First-principles data

Calculations on a 2D slab of monoclinic SnPtSSe$_3$ [Pm, No. 6] (4 monolayers) with DFT-HSE06 yield a theoretical smallest direct gap of 1.090 eV.

With PBE+D3(BJ), we obtain for a 2D slab of monoclinic ordered Hf$_{0.75}$Zr$_{0.25}$Se$_{1.75}$Te$_{0.25}$ [Cm, No. 8] (1 layer thick) a formation energy of -1.16 eV/atom.

With DFT-PBEsol, we obtain for tetragonal CsScBrCl$_2$ [P4/mmm, No. 123] a density of states within about 0.4 eV of the Fermi level of 0.511 states/eV per atom, a shear modulus (Hill average) of 19.91 GPa, a Young's modulus (Hill average) of 50.61 GPa and a highest zone-centre vibration of the computed cell of 296.5 cm⁻¹.

Calculations on the pyrite-type palladium diantimonide (001) surface (9.7 Å thin film) with AM05 (remark: doubtful: the cells may differ in a second way, such as a distortion that only some of them made, so their differences needn't come from the stated change) yield a density of states within about 0.2 eV of the Fermi level of 0.424 states/eV per atom.

Calculations on the point defect v$_{\mathrm{O}}^{0}$ (next to 1 Sc and 2 Ta) in orthorhombic scandium orthotantalate [Cmmm, No. 65] (-1.6% biaxial strain in the (001) plane ({001} in the parent tetragonal cell), 24-atom supercell, referenced to the pure elements) with DFT-PBEsol yield a formation energy of 6.39 eV.

With DFT-PBE, we obtain for the monoclinic Au$_4$Cu (001) surface [C2/m, No. 12] (17.5 Å thin film) a mean distance to the nearest neighbour of 2.707 Å, a distance between the film's outermost nuclei of 15.68 Å and a shortest distance between two atoms of 2.670 Å.

Calculations on monoclinic ordered In$_2$Te$_{2.5}$S$_{0.5}$ [Cm, No. 8] with DFT-PBEsol yield a volume of 33.9 Å³/atom.

In the lab, CaSO4 (Cmcm) shows a = 6.993, b = 6.242, c = 7.001 Å (diffraction, on the paper's own axes) and a density of 2.96 g/cm³ (anhydrous). Calculations on anhydrite II (calcium sulphate) with DFT-r2SCAN yield a lattice constant a of 7.006 Å, a lattice constant b of 6.204 Å, a lattice constant c of 7.011 Å, a density of 2.967 g/cm³, a mean distance to the nearest neighbour of 1.624 Å and a shortest distance between two atoms of 1.479 Å.

Calculations on a neutral Hf vacancy in HfNbCN [P4/mmm] (under +1.5% of biaxial strain in the (001) plane (on the ordered crystal's own axes), 32-atom cell, from the pure elements) with DFT-PBE (remark: doubtful: it includes the strain energy of another functional's geometry) yield a formation energy of 3.51 eV.

With DFT (LDA), we obtain for the rhombohedral InAlO$_3$ (11$\bar{2}$0) surface [R3m, No. 160] (9.7 Å thin film) an electron affinity of 4.74 eV.

With MACE-MPA-0 (machine-learned potential), we obtain for monoclinic CoCu$_3$ [C2/c, No. 15] a shear modulus (Hill average) of 56.86 GPa and a Young's modulus (Hill average) of 150.3 GPa.

With PBE+D3(BJ), we obtain for monoclinic ordered H$_2$Mg$_{0.5}$Cd$_{0.5}$O$_2$ [C2/m, No. 12] a shear modulus (Hill average) of 30.54 GPa, a Young's modulus (Hill average) of 76.98 GPa, a highest zone-centre vibration of the computed cell of 3728 cm⁻¹, an energy of mixing from H2CdO2 and H2MgO2 in the P-3m1 structure of 13.38 meV/atom and a Poisson's ratio (Hill average) of 0.260.

With DFT-PBEsol, we obtain for the trigonal Cd$_3$SSe$_2$ (11$\bar{2}$0) surface [P$\bar{3}$m1, No. 164] (5.9 Å thin film) a density of states within about 0.2 eV of the Fermi level of 0.344 states/eV per atom.

Calculations on the (001) surface of Sr2CuO3 [Immm] (6.3 Å film) with DFT-PBE (remark: doubtful: it includes the strain energy of another functional's geometry) yield a surface energy of 0.53 J/m2.

With PET-MAD-S 1.6+D3(BJ) (machine-learned potential), we obtain for a neutral S-on-Se antisite (site 4 of 5) in W4MoS5Se5 [Cm] (30-atom cell, from the pure elements) a formation energy of -0.57 eV.

With optB86b-vdW, we obtain for the rock-salt lutetium monobismuthide (001) surface (6.1 Å thin film) (remark: doubtful) a density of states within about 0.2 eV of the Fermi level of 0.127 states/eV per atom.

Calculations on cubic La$_4$As$_3$N [Pm$\bar{3}$m, No. 221] with MACE-MPA-0 (machine-learned potential) yield a volume of 27.3 Å³/atom.

With DFT (LDA), we obtain for a 2D slab of rhombohedral ordered In$_{0.5}$Ga$_{0.5}$Se [R3m, No. 160] (4 monolayers) (remark: doubtful) an ionization potential of 5.21 eV.

Calculations on a neutral Si vacancy (next to 3 Co, 1 Ni and 6 Si) in Co3NiSi8 [Pmmm] (24-atom cell) with DFT-PBE yield a density of states within about 0.4 eV of the Fermi level of 0.347 states/eV per atom.

With MACE-MPA-0 (machine-learned potential), we obtain for trigonal SnSi$_2$CGe$_2$ [P3m1, No. 156] an elastic constant C44 of 28.29 GPa, a Poisson's ratio (Hill average) of 0.317, a Vickers hardness (empirical estimate) of 5.188 GPa, a longitudinal speed of sound in a polycrystal of 5.272 km/s, a transverse speed of sound in a polycrystal of 2.730 km/s and an elastic Debye temperature of 335.5 K.

With DFT-PBEsol, we obtain for a (001)-oriented film of lanthanum carbide (ca. 13 Å thick, outermost carbon exchanged for boron) a work function of 5.75 eV.

Calculations on the point defect Ge$_{\mathrm{Si}}$ in B20 cobalt monosilicide (sublattice concentration 1/16) with DFT-PBEsol yield a lattice constant a of 4.399 Å, a mean distance from the doped site to its 13 nearest neighbours of 2.550 Å and a change in volume per atom of 0.814 %.

With DFT-PBEsol, we obtain for orthorhombic Sn$_5$PbS$_4$Se$_2$ [Amm2, No. 38] a volume of 24.9 Å³/atom.

With PET-OMat-S (machine-learned potential), we obtain for tetragonal IrPd$_2$NiGe$_2$ [P$\bar{4}$m2, No. 115] a volume of 14.9 Å³/atom.

With DFT-PBE, we obtain for rhombohedral NaSc3HgSb3As [R3m, #160] a bulk modulus of 38 GPa.

With PET-MAD-S 1.6 (machine-learned potential), we obtain for the point defect v$_{\mathrm{C}}^{0}$ (site 3 of 3) in rhombohedral Ta$_8$C$_5$ [R$\bar{3}$m, No. 166] (Ta-rich environment, 26 atoms per supercell) a formation energy of -0.24 eV.

Calculations on Pd substituting for Cu in theta-Al2Cu [I4/mcm] (1 in 8) with DFT-PBE yield a density of states within about 0.4 eV of the Fermi level of 0.356 states/eV per atom.

With DFT-PBE, we obtain for the point defect Ag$_{\mathrm{Pb}}$ (next to 4 Se and 2 Te) in orthorhombic ordered PbSe$_{0.2}$Te$_{0.8}$ [Fmmm, No. 69] (sublattice concentration 1/15) a lattice constant a of 6.428 Å, a lattice constant b of 6.572 Å, a lattice constant c of 32.35 Å, a mean distance from the doped site to its 6 nearest neighbours of 3.150 Å and a change in volume per atom of -0.536 %.

With DFT-PBE, we obtain for the point defect Zn$_{\mathrm{Ni}}$ in tetragonal FeCo$_2$Ni [P4/mmm, No. 123] (12.5% Zn doping) a density of states within about 0.4 eV of the Fermi level of 0.940 states/eV per atom, a spin polarisation near the Fermi level of -54.29 %, a net spin moment of the cell of 50.86 μB and a largest spin moment on one atom of 2.671 μB.

With PBE+D3(BJ), we obtain for the point defect Ge$_{\mathrm{P}}$ in orthorhombic PAsO$_4$ [Pnma, No. 62] (sublattice concentration 1/8) a substitution energy of 4.40 eV.

Calculations on Sn substituting for Ti (site 3 of 3) in Hf2Ti5N7 [P-1] (1 in 10) with PET-OMat-S (machine-learned potential) yield a substitution energy of 6.43 eV.

With DFT-PBE, we obtain for In3AlP2As2 [R3m] a lattice constant a of 4.212 Å and a lattice constant c of 41.26 Å.